Simulation summary

Q: What does PET-MAD-S 1.6+D3(BJ) (machine-learned potential) give for γ-lithium metaaluminate (+1.6% (001) biaxial strain)?
A: The V/N is 10.4 A^3/atom.
Experiment gives unstrained LiAlO2 (P41212) a volume of 10.43 Å³/atom (345 K, diffraction).

Q: What does PBE give for Sm₃Co₆Sn₅ (space group Immm)?
A: The V/N is 19.0 A^3/atom.

Q: What does LDA give for K4CdP2 (space group R-3m) (+2% uniaxial strain along [0001])?
A: The V/N is 33.6 A^3/atom.

Task: estimate the MACE-MPA-0 (machine-learned potential) result for CsCl-type iron monoaluminide (-2% (110) biaxial strain).
Answer: V/N 11.3 A^3/atom
When unstrained FeAl (Pm-3m) is measured, the volume is 12.32 Å³/atom (diffraction).

Task: estimate the Stillinger-Weber (force field) result for Hg6SeS2Te3 (space group P31m) (-2.25% biaxial strain in the (10-10) plane).
Answer: V/N 29.0 A^3/atom

Q: What does PBEsol give for InAlO₃ (space group R3) (-0.5% (0001) biaxial strain)?
A: The V/N is 11.1 A^3/atom.

Task: estimate the vdW-DF-cx result for HfAl (space group P-6m2) (-1% uniaxial strain along [1-100]).
Answer: V/N 19.2 A^3/atom

Q: What does r2SCAN give for antifluorite Na2S (space group Fm-3m)?
A: The V/N is 22.7 A^3/atom.
Experiment gives it a volume of 23.39 Å³/atom (diffraction).

Task: estimate the r2SCAN result for lead(II) selenide (space group P6₃/mmc).
Answer: V/N 36.0 A^3/atom
In the lab, PbSe (Fm-3m) shows a volume of 28.71 Å³/atom (diffraction).

Task: estimate the PBE result for titanium monosilicide (space group P6₃/mmc).
Answer: V/N 17.0 A^3/atom

Task: estimate the PET-OMAD-S (machine-learned potential) result for olivine LiCdPO₄ (ε_[100] = -0.75%, uniaxial).
Answer: V/N 11.5 A^3/atom
In experiments on unstrained LiCdPO4 (Pna21), the volume is 11.54 Å³/atom (diffraction).

Q: What does PBE give for TaNbN2 (space group C2/m)?
A: The V/N is 10.9 A^3/atom.

Q: What does PBE give for LaOs₃Sn₂ (space group P6/mmm)?
A: The V/N is 20.3 A^3/atom.

Q: What does MACE-MPA-0 (machine-learned potential) give for Ti3VGe4Si4 (space group Imm2)?
A: The V/N is 14.8 A^3/atom.

Task: estimate the LDA result for Sc3InN4 (space group Pm-3m).
Answer: V/N 11.2 A^3/atom

Q: What does optB86b-vdW give for CoTi (space group Pm-3m)?
A: The V/N is 12.9 A^3/atom.

Q: What does SevenNet-0 (machine-learned potential) give for PbCdTe₂ (space group I4/mcm) (at p = 4.5 GPa)?
A: The V/N is 28.2 A^3/atom.

Task: estimate the MACE-MPA-0 (machine-learned potential) result for InGaSeTe (space group Fmmm).
Answer: V/N 29.6 A^3/atom

Task: estimate the PET-MAD-S 1.6 (machine-learned potential) result for In5P4Sb (space group Imm2).
Answer: V/N 27.3 A^3/atom

Q: What does PET-OMAD-S (machine-learned potential) give for ordered Si₀.₅Sn₀.₅ (space group Cm)?
A: The V/N is 26.5 A^3/atom.

Q: What does WC give for AgInBi (space group Imm2) (ε_[010] = +2%, uniaxial)?
A: The V/N is 24.5 A^3/atom.

Task: estimate the PBE result for ordered Mg₀.₅Cd₀.₅SnO₃ (space group R3) (+2% (0001) biaxial strain).
Answer: V/N 12.9 A^3/atom

Task: estimate the PET-OMat-S (machine-learned potential) result for Li₅SbO₅ (space group C2/m) (ε_[001] = -3%, uniaxial).
Answer: V/N 9.8 A^3/atom
As measured, unstrained Li5SbO5 (C2/m) has a volume of 9.64 Å³/atom (diffraction).

Q: What does PBEsol give for Hf₆TaC₄N₃ (space group R3m)?
A: The V/N is 11.7 A^3/atom.

Q: What does LAK give for TaGe (space group F-43m)?
A: The V/N is 25.8 A^3/atom.

Task: estimate the PBE+D3(BJ) result for NbMoReWS₈ (space group Pmm2) (+1% (010) biaxial strain).
Answer: V/N 17.5 A^3/atom

Task: estimate the SevenNet-l3i5+D3(BJ) (machine-learned potential) result for Au₂ZnGeS₄ (space group I-42m) (at p = 4.5 GPa).
Answer: V/N 20.2 A^3/atom

Task: estimate the PET-OMAD-S+D3(BJ) (machine-learned potential) result for ordered K₂LiAs₀.₅P₀.₅ (space group Amm2) (-1.5% (001) biaxial strain).
Answer: V/N 26.0 A^3/atom

Q: What does MACE-MPA-0 (machine-learned potential) give for scandium orthotantalate (space group Cmc2₁) (at p = 5 GPa)?
A: The V/N is 12.5 A^3/atom.

Task: estimate the PBE result for Pb3S2Se (space group P-3m1).
Answer: V/N 28.5 A^3/atom

Task: estimate the PET-OMat-S (machine-learned potential) result for InGaAlSb3 (space group Cc).
Answer: V/N 32.1 A^3/atom

Task: estimate the Tersoff (force field) result for orthorhombic tridymite (silicon dioxide) (space group C222₁) (+2.4% (001) biaxial strain).
Answer: V/N 16.2 A^3/atom
In experiments on unstrained SiO2 (C2221), the volume is 15.08 Å³/atom (diffraction).